Simulation summary

(121) Zr3Co4Ge4 surface (space group Immm, no. 71) by r2SCAN meta-GGA (remark: on (121), with the saddle 0.37 eV below the gas) → Ea(H2(g) dissociative adsorption, r2SCAN) 0 eV
Rb3Bi2I6Br3 (space group P21/c, no. 14) by HSE06 hybrid DFT → calculated VBM–CBM gap 3.07 eV
(112) BaLa2ZnO5 surface (space group I4/mcm, no. 140) by G₀W₀@r2SCAN, with the vacuum from r2SCAN → IP (G0W0) 5.92 eV, EA (G0W0) 0.56 eV
B2 YAg, elements: metals by r2SCAN meta-GGA → minimum swap energy ΔE_swap over pairs of unlike atoms 2.16 eV
alpha-Ta2C, spin-restricted by r2SCAN meta-GGA → ΔHf -0.69 eV per atom; vs experimental value: Ta2C (P-3m1): formation enthalpy -197.5 kJ/mol (298 K)
La2Pd2O7 (space group Fd-3m, no. 227) by r2SCAN meta-GGA → average volume per atom 13.2 A^3/atom
2H-CuAlO2 by DD-r2SCANH with spin-orbit coupling → difference between the lowest direct and fundamental band gaps (E_dir − Eg) in DD-r2SCANH 0.40 eV
Ag3SiS4 (space group I-42m, no. 121) by r2SCAN+rVV10 → ΔHf -0.34 eV per atom
(100) B19 MoRh surface (space group Pmma, no. 51), slab: large by BEEF-vdW, on RPBE's structures → energy of adsorption Ead of nitrogen at the BEEF-vdW level -1.14 eV, energy of adsorption Ead of oxygen at the BEEF-vdW level -1.36 eV, E_ads(N) − E_ads(O) (BEEF-vdW) 0.23 eV
Ca2HgSe3 (space group Cc, no. 9) by HSE06 hybrid DFT → calculated min. direct gap 2.60 eV, calculated electronic band gap Eg with SOC included 2.48 eV
pyrochroite Mn(OH)2 by r2SCAN meta-GGA → bulk elastic modulus 50 GPa; vs experimental value: bulk modulus 37 GPa (CdI2-type layered hydroxide, high-pressure powder XRD)
(1-10) Al11O15N surface (space group P1, no. 1) by r2SCAN meta-GGA (remark: may be polar) → surface energy per unit area 1.72 J m⁻²
Nb15C8As (space group Cm, no. 8) by r2SCAN meta-GGA → shear modulus 96 GPa, elastic modulus (E) 248 GPa
CaTi63 (space group Fmm2, no. 42) by DFT (PBEsol) → shear modulus 44 GPa, elastic modulus (E) 118 GPa
(111) Pb5Bi3 surface (space group I4/mcm, no. 140) by r2SCAN+rVV10 → surface energy per unit area 0.48 J m⁻²
CeFe2Al10 (space group Cmcm, no. 63) by r2SCAN meta-GGA → bulk elastic modulus 96 GPa
KSH (space group P21/m, no. 11) by perturbation theory for the dielectric response (r2SCAN) → ε∞ (polaron model input) 2.75
V2C (space group P-3m1, no. 164), dilute solid solution of tantalum by r2SCAN meta-GGA → V-site substitutional solution enthalpy of Ta -0.13 eV, enthalpy of solution of Ta substituting for V at the solubility limit 0.36 eV, volume change per Ta atom substituting for V 4.9 Å^3, solute–vacancy binding energy of Ta substituting for V 0.27 eV
NiGe(BO3)2 (space group R-3) by HSE06, on the structure from r2SCAN+U → high-frequency relative permittivity 3.46
stannite Ag2CdGeSe4 (space group I-42m) by r2SCAN+rVV10 → ΔHf -0.34 eV per atom
Nd2O2(O2) (space group C2/m, no. 12) by r2SCAN meta-GGA (remark: 4f moments left out) → magnetization M 0.00 μ_B/atom
high-temperature tetragonal NbO(PO4) by r2SCAN meta-GGA → self-trapping energy EST for electrons 0.64 eV, electron polaron level below the CBM 1.46 eV
Y7Ru2Te2 (space group Imm2), (001) surface by r2SCAN meta-GGA → surface energy per unit area 0.88 J m⁻²
Mn2VSbO6 (space group P21/c, no. 14), neutral Mn vacancy (Vac_Mn) by r2SCAN+U → total magnetic moment change ΔM upon vacancy formation 3 μ_B
orthorhombic LuGaO3 by r2SCAN meta-GGA → magnetization M 0.00 μ_B/atom
(100) LaRh2Sn4 surface (space group Pnma, no. 62) by RPBE → CO adsorption energy (RPBE) -1.022 eV
orthorhombic perovskite CaTiO3 by r2SCAN+rVV10 → mass density 4.08 g cm⁻³, E_hull (compound itself excluded from the hull) -41 meV atom⁻¹, cohesive energy 6.65 eV per atom; vs experimental value: density 4.01 g/cm³ (perovskite, specific gravity)
Al2SnO5 (space group Cmcm, no. 63), Ba atom occupying a Sn lattice site (BaSn) by r2SCAN, against HSE06's band edges → donor level below the CBM 3.54 eV
Sr15BeCo8Nb8O48 (space group P1, no. 1) by r2SCAN+U → magnetization M 0.00 μ_B/atom
(110) Pb2WO5 surface (space group C2/m, no. 12) by band alignment in G0W0 (on r2SCAN's bands) (remark: about 1.0 eV more on a face of like energy) → IP (G0W0) 6.60 eV, EA (G0W0, most stable surface) 2.05 eV
kusachiite (Bi2CuO4), double counting: following, kelvin: 600 by r2SCAN+DMFT at 600 K, paramagnetic → max. long-lived local moment mz (DMFT, PM phase) 0.82 μ_B, highest DMFT-calculated instantaneous local moment along the quantization axis 0.93 μ_B
NbGaSi (space group Fdd2), (111) surface by r2SCAN meta-GGA → surface energy per unit area 1.77 J m⁻²